Simulation summary

Mo2KO2Cl7 [C2/c, No. 15], substitutional F impurity at the Cl site (FCl) (site 4 of 4), substituted fraction x = 1/14 by PBEsol0 → calculated widest gap near the Fermi level 3.265 eV, calculated gap between filled and empty levels 3.265 eV, net spin moment of the cell 4 μB, largest spin moment on one atom 0.468 μB
Zn8S5Se3 [Pmm2, No. 25] by r2SCAN → calculated widest gap near the Fermi level 2.031 eV, calculated gap between filled and empty levels 2.031 eV
GaS [R-3m], Ti substituting for Ga, 7.14% Ti by HLE17 → calculated widest gap near the Fermi level 1.172 eV, calculated gap between filled and empty levels 0.000 eV [measured: GaS (3-layer polytype, R-3m): band gap 2.55 eV (film, room-temperature photoluminescence)]
tellurobismuthite (Bi2Te3) by DD-r2SCANH → calculated widest gap near the Fermi level 0.898 eV, calculated gap between filled and empty levels 0.898 eV [measured: band gap 0.17 eV (rhombohedral tetradymite)]
Al2Zn3Te6 [R3, No. 146], neutral Zn-site vacancy (VZn), supercell size: 33 atoms by r2SCAN → calculated widest gap near the Fermi level 0.995 eV, calculated gap between filled and empty levels 0.790 eV
CdZn2STe2 [I-4m2], neutral Zn interstitial, 30-atom cell by M08-HX → calculated widest gap near the Fermi level 3.786 eV, calculated gap between filled and empty levels 3.786 eV
Sn2HfS2Se4 [P3m1, No. 156], substitutional P impurity at the S site (PS) (next to 3 Hf), substituted fraction x = 1/8 by CAM-B3LYP (remark: doubtful: a missing or small moment may come from starting with too little spin, or none) → calculated widest gap near the Fermi level 1.492 eV, net spin moment of the cell 0.000 μB, largest spin moment on one atom 0.000 μB
Ge5Si [P31m, No. 157], substitutional As impurity at the Si site (AsSi), dopant: As, 25% by HSE06 → calculated widest gap near the Fermi level 0.229 eV, calculated gap between filled and empty levels 0.000 eV
SnPb6S7 [R-3, No. 148], substitutional Se impurity at the S site (SeS) (next to 5 Pb and 1 Sn), dopant: Se, 14.3% by r2SCAN (remark: doubtful: the cells may differ in a second way, such as a distortion that only some of them made, so their differences needn't come from the stated change) → calculated widest gap near the Fermi level 0.568 eV, calculated gap between filled and empty levels 0.568 eV
Sn2Zn2Cu4TeS5Se2 [P1, No. 1], two widely spaced dopants by HISS → calculated widest gap near the Fermi level 1.630 eV, calculated gap between filled and empty levels 1.630 eV
TiZr2SiO8 [Cmm2, No. 35], substitutional Sb impurity at the Ti site (SbTi), substituted fraction x = 1/4 by PBEsol (remark: doubtful) → calculated widest gap near the Fermi level 2.050 eV
BiYMg2O6 [R3, No. 146], neutral O-site vacancy (VO) (site 2 of 2), supercell size: 40 atoms by HSE06 → calculated widest gap near the Fermi level 1.869 eV, calculated gap between filled and empty levels 1.550 eV
Pb3SSe2 [C2/c, No. 15], neutral Se self-interstitial (Se_i), supercell size: 36 atoms by r2SCAN+rVV10 → calculated widest gap near the Fermi level 0.457 eV, calculated gap between filled and empty levels 0.457 eV
Sc3NO3 [P21/m, No. 11] by LC-ωPBE → calculated widest gap near the Fermi level 7.638 eV, calculated gap between filled and empty levels 7.638 eV
Mg2SiO4 [Cmc21, No. 36], substitutional Rh impurity at the Si site (RhSi), substituted fraction x = 1/6 by HSE06 → calculated widest gap near the Fermi level 2.130 eV, calculated gap between filled and empty levels 1.821 eV, net spin moment of the cell 1 μB, largest spin moment on one atom 0.582 μB [measured: undoped Mg2SiO4 (forsterite, Pnma): band gap 8.4 eV (single crystal)]
MgCd3Te4 [Pmm2], I substituting for Te (next to 4 Cd), 12.5% I by HSE06 → calculated widest gap near the Fermi level 1.708 eV, calculated gap between filled and empty levels 0.000 eV
KGeCl3 [P-1, No. 2], neutral Cl-site vacancy (VCl) (4-fold site), supercell size: 30 atoms by HSE06 → calculated widest gap near the Fermi level 1.887 eV, calculated gap between filled and empty levels 1.531 eV, net spin moment of the cell 1 μB, largest spin moment on one atom 0.222 μB
La2SiBr2 [P-3m1, No. 164] by HSE06+D3(BJ) → calculated widest gap near the Fermi level 0.692 eV, calculated gap between filled and empty levels 0.692 eV
TaTlFr2O4 [Imm2, No. 44] by HSE06 → calculated widest gap near the Fermi level 4.700 eV, calculated gap between filled and empty levels 4.700 eV
Ni2SrF6 [P-31m, No. 162], substitutional Pt impurity at the Ni site (PtNi), substituted fraction x = 1/6 by HSE06 → calculated widest gap near the Fermi level 3.917 eV, calculated gap between filled and empty levels 3.917 eV, net spin moment of the cell 12 μB, largest spin moment on one atom 1.801 μB
SnSiGe2 [Amm2, No. 38], neutral Sn-site vacancy (VSn) (next to 4 Ge), supercell size: 32 atoms by HSE12 (remark: doubtful: the cell, or its vacuum, may be too small for this result) → calculated widest gap near the Fermi level 0.244 eV, calculated gap between filled and empty levels 0.244 eV
cubic V2HfO7 [Pa-3, No. 205], substitutional C impurity at the O site (C_O) (next to 2 V), substituted fraction x = 1/28 by r2SCAN → calculated widest gap near the Fermi level 1.706 eV, calculated gap between filled and empty levels 1.706 eV
SrP4 [P21/c, No. 14], neutral P-site vacancy (VP) (4-fold site), supercell size: 30 atoms by DSH (remark: doubtful) → calculated widest gap near the Fermi level 0.720 eV
AlGaZnS4 [I-4, No. 82] by MS-PBEl → calculated widest gap near the Fermi level 3.478 eV, calculated gap between filled and empty levels 3.478 eV
Ca2SnO4 [Pbam], Te substituting for Ca, 1 in 8 by r2SCANh → calculated widest gap near the Fermi level 2.650 eV, calculated gap between filled and empty levels 2.650 eV [measured: undoped Ca2SnO4 (Pbam): band gap 5.05 eV]
CuSiO3 [Pmma, No. 51] by CAM-B3LYP (remark: not the ground state) → calculated widest gap near the Fermi level 7.061 eV, calculated gap between filled and empty levels 7.061 eV, largest spin moment on one atom 0.779 μB [measured: CuSiO3 (dehydrated dioptase, R-3): band gap 3.52 eV (powder, 300 K, UV-VIS reflectance)]
AlYGeO5 [Pbam, No. 55], substitutional Sn impurity at the Al site (SnAl), substituted fraction x = 1/4 by HSE06 → calculated widest gap near the Fermi level 4.806 eV, calculated gap between filled and empty levels 0.000 eV
ZrS3 [P21/m, No. 11], substitutional Ga impurity at the S site (GaS) (site 2 of 3), substituted fraction x = 1/36 by optB88-vdW → calculated widest gap near the Fermi level 1.038 eV, calculated gap between filled and empty levels 0.000 eV [measured: undoped ZrS3 (ZrSe3 type, P21/m): optical gap 2.2 eV (optical absorption)]
Zn2SiO4-II, substitutional C impurity at the O site (CO), substituted fraction x = 1/16 by r2SCAN+D4 → calculated widest gap near the Fermi level 1.280 eV, calculated gap between filled and empty levels 1.251 eV [measured: undoped Zn2SiO4 (willemite, R-3): band gap 5.4 eV]
GaInPAs [P2, No. 3], neutral P-site vacancy (VP) (site 1 of 2), supercell size: 24 atoms by DD-r2SCANH (remark: doubtful: the run may have ended in a false, metastable or unconverged electronic or spin state) → calculated widest gap near the Fermi level 0.607 eV, calculated gap between filled and empty levels 0.000 eV, net spin moment of the cell 0.000 μB, largest spin moment on one atom 0.000 μB
ZnHgSTe [P3m1, No. 156], neutral Zn-site vacancy (VZn) (site 1 of 3), supercell size: 36 atoms by MGGAC → calculated widest gap near the Fermi level 0.863 eV, calculated gap between filled and empty levels 0.000 eV
Na2PdO3 [C2/m], neutral Li interstitial, 36-atom cell by r2SCAN → calculated widest gap near the Fermi level 0.627 eV, calculated gap between filled and empty levels 0.627 eV